- orthorhombic Ge₂SSe (space group Pmc2₁, no. 26), two-dimensional crystal, 1 layer: optB86b-vdW calculated Eg (direct) 1.435 eV [lab value: bulk Ge2SSe (alloy, Pnma): smallest direct gap 1.38 eV (polarised absorption and photoreflectance)]
- tetragonal LaSi₂NbO₈ (space group I4̄m2, no. 119), (100) face, 6.9 Å film: HSEsol calculated Eg (direct) 4.136 eV
- trigonal InScN₂ (space group P3m1, no. 156): PBEsol calculated Eg (direct) 1.404 eV
- rhombohedral lanthanum oxyfluoride: PBEsol calculated Eg (direct) 4.215 eV
- orthorhombic HfZrO₄ (HZO) (space group Pmmn, no. 59), (100) face, 7.1 Å film: HSE06@PBE calculated Eg (direct) 5.484 eV
- wurtzite CdTe (space group P63mc), (10-10) surface, 11.8 Å film: HSE06@PBE calculated Eg (direct) 2.025 eV [lab value: CdTe (P63mc): band gap 1.47 eV (film, UV-Vis absorption)]
- trigonal BeMgO₂ (space group P3m1, no. 156), (112̄0) face, 4.5 Å film: LDA calculated Eg (direct) 3.235 eV
- tetragonal Cu₂SrS₂ (space group I4/mmm, no. 139): PBEsol calculated Eg (direct) 1.001 eV
- hexagonal ZnMgSe₂ (space group P6₃mc, no. 186), (101̄0) face, 10.6 Å film: HSE06 calculated Eg (direct) 2.498 eV
- orthorhombic Zn₅S₂Se₂Te (space group Imm2, no. 44), (010) face, 8.0 Å film: PBEsol calculated Eg (direct) 1.526 eV
- 3R-WS2 (space group R3m): PBE+D3(BJ) calculated Eg (direct) 1.927 eV [lab value: smallest direct gap 2.06 eV (3R, 77 K, A exciton transition energy, exciton binding not added)]
- trigonal ZnMgO₂ (space group P3m1, no. 156), (112̄0) face, 9.8 Å film: PBE0@PBE calculated Eg (direct) 4.627 eV [lab value: ZnMgO2 (alloy, P63mc): band gap 4.5 eV (film)]